Computed values

Within rev-vdW-DF2, LaTe3 (Cmcm) is found to have an atomic volume of 32 Å³ per atom.
Within r2SCAN+rVV10, TeSe2 (No. 5) is found to have an atomic volume of 29 Å³ per atom.
Within HSE06, InGa2AlO6 (No. 15) is found to have an atomic volume of 11 Å³ per atom.
Within HSE06, RbCuHfSe3 (No. 63) is found to have an atomic volume of 26 Å³ per atom.
Within r2SCAN, Pd6Au5Ge (Immm) is found to have an atomic volume of 16 Å³ per atom.
Li2MgH4 (Pbam) was studied in r2SCAN+rVV10, where its atomic volume equals 9 Å³ per atom.
SrPt3As (P4mm) was studied in r2SCAN, where its atomic volume equals 19 Å³ per atom.
K5(CN2)3 (No. 229) was studied in r2SCAN, where its atomic volume equals 18 Å³ per atom.
Within r2SCAN, YHf3Ir2 (No. 26) is found to have an atomic volume of 21 Å³ per atom.
Within r2SCAN, La2Cu2Tl (No. 127) is found to have an atomic volume of 25 Å³ per atom.
Within r2SCAN, MgHf4N5 (No. 87) is found to have an atomic volume of 11 Å³ per atom.
Zn3PBr3 (No. 6) was studied in HSEsol, where its atomic volume equals 26 Å³ per atom.
Within r2SCAN, La3BiTe2 (No. 65) is found to have an atomic volume of 35 Å³ per atom.
Within r2SCAN, Th2Sb3Se (No. 99) is found to have an atomic volume of 29 Å³ per atom.
orthorhombic indium vanadate was studied in r2SCAN+rVV10, where its atomic volume equals 13 Å³ per atom. Experiment gives it a volume of 13.53 Å³/atom (diffraction).
Within r2SCAN, HfZnAl (No. 74) is found to have an atomic volume of 17 Å³ per atom.
Sc3InSe6 (No. 146) was studied in r2SCAN, where its atomic volume equals 25 Å³ per atom.
Within r2SCAN, ZrTa5C6 (No. 12) is found to have an atomic volume of 11 Å³ per atom.
PZT 50/50 (No. 107) was studied in r2SCAN, where its atomic volume equals 14 Å³ per atom.
Ca3Ga4O9 (No. 35) was studied in r2SCAN, where its atomic volume equals 13 Å³ per atom. In experiments on it, the volume is 13.39 Å³/atom (diffraction).
Within r2SCAN+rVV10, CaCdF4 (No. 123) is found to have an atomic volume of 13 Å³ per atom.
Within r2SCAN, CaAl4 (I4/mmm) is found to have an atomic volume of 21 Å³ per atom.
Within r2SCAN+rVV10, AgInSeS (No. 24) is found to have an atomic volume of 26 Å³ per atom.
ScNiBC (No. 129) was studied in r2SCAN, where its atomic volume equals 11 Å³ per atom.